First-principles data

Within DFT (r2SCAN), rhombohedral Cd<sub>2</sub>HgZnS<sub>4</sub> (R3m) ([1-100] axis strained uniaxially by +2%) is found to have an average volume per atom of 24.2 Å3/atom.

orthorhombic magnesium orthovanadate (Mg<sub>3</sub>V<sub>2</sub>O<sub>8</sub>) (Cmce) ((001) in-plane biaxial strain of +1%) was studied in GAM, where its average volume per atom equals 11.6 Å3/atom.

trigonal Cu<sub>2</sub>ZrBi<sub>2</sub> (P-3m1) was studied in DFT (LDA), where its average volume per atom equals 22.3 Å3/atom.

Within PET-OMat-S+D3(BJ) (machine-learned potential), hexagonal zirconium disulfide (ZrS<sub>2</sub>) (P6<sub>3</sub>mc) ([11-20] axis strained uniaxially by +2%) is found to have an average volume per atom of 22.3 Å3/atom.

tetragonal Pb<sub>2</sub>SeTe (P4/nmm) ((001) in-plane biaxial strain of +1.6%) was studied in DFT (r2SCAN), where its average volume per atom equals 33.2 Å3/atom.

Ir2PdGa3 (P4/mmm) was studied in hybrid DFT (HSE06), where its average volume per atom equals 14.1 Å3/atom.

Within PET-OMat-S (machine-learned potential), tetragonal Rb<sub>2</sub>KTcO<sub>4</sub> (I-4) is found to have an average volume per atom of 21.1 Å3/atom.

Within SevenNet-0 (machine-learned potential), orthorhombic CaPtGe (Imm2) (at 1.5 GPa) is found to have an average volume per atom of 20.0 Å3/atom. Measurements on CaPtGe (Pnma) at ambient pressure find a volume of 19.59 Å³/atom (diffraction).

Within vdW-DF3-opt2, orthorhombic Ca<sub>6</sub>Cu<sub>2</sub>AuBi<sub>3</sub> (Immm) is found to have an average volume per atom of 26.1 Å3/atom.

purple plague (AuAl<sub>2</sub>) (Fm-3m) was studied in LAK, where its average volume per atom equals 18.4 Å3/atom. In experiments on it, the volume is 18.00 Å³/atom (diffraction).

PbTa2O6 (P4/mmm) was studied in DFT-PBEsol, where its average volume per atom equals 13.8 Å3/atom.

Within DFT (r2SCAN), Hf2ZrVN4 (Pmmm) is found to have an average volume per atom of 11.2 Å3/atom.

tetragonal CsCaP (P4/nmm) ((001) in-plane biaxial strain of -0.5%) was studied in r2SCAN+D4, where its average volume per atom equals 34.4 Å3/atom.

rhombohedral tantalum ditelluride (TaTe<sub>2</sub>) (R3m) was studied in r2SCAN+rVV10, where its average volume per atom equals 27.3 Å3/atom. In the lab, TaTe2 (C2/m) shows a volume of 26.32 Å³/atom (diffraction).

cubic inverse perovskite Sr<sub>3</sub>GeO was studied in BEEF-vdW, where its average volume per atom equals 26.6 Å3/atom. Experimentally, Sr3GeO (Pnma) has a volume of 25.73 Å³/atom (diffraction).

hexagonal K<sub>3</sub>Sr<sub>3</sub>P<sub>2</sub>Sb (P-62m) was studied in DFT-PBEsol, where its average volume per atom equals 31.9 Å3/atom.

Within DFT-PBEsol, InAlBi2 (P-4m2) is found to have an average volume per atom of 34.9 Å3/atom.

Hf3ZrGe4Sb4 (I4mm) (at 3 GPa) was studied in hybrid DFT (HSE06), where its average volume per atom equals 20.1 Å3/atom.

tetragonal TiSnS<sub>4</sub> (I-4) was studied in DFT-PBEsol, where its average volume per atom equals 25.4 Å3/atom.

orthorhombic Pb<sub>3</sub>Sn<sub>2</sub>Se<sub>5</sub> (Immm) was studied in DFT-PBEsol, where its average volume per atom equals 27.6 Å3/atom.

Ba2Au2Sn (Immm) (+1.5% biaxial strain in the (100) plane) was studied in r2SCAN+SOC, where its average volume per atom equals 30.8 Å3/atom.

orthorhombic TaVMn (Imma) was studied in r2SCAN+rVV10, where its average volume per atom equals 13.8 Å3/atom.

tetragonal Ta<sub>5</sub>V (P4/mmm) was studied in SOGGA, where its average volume per atom equals 16.9 Å3/atom.

Within HSE12, W2GaC (P63/mmc) (at 4.5 GPa) is found to have an average volume per atom of 12.9 Å3/atom.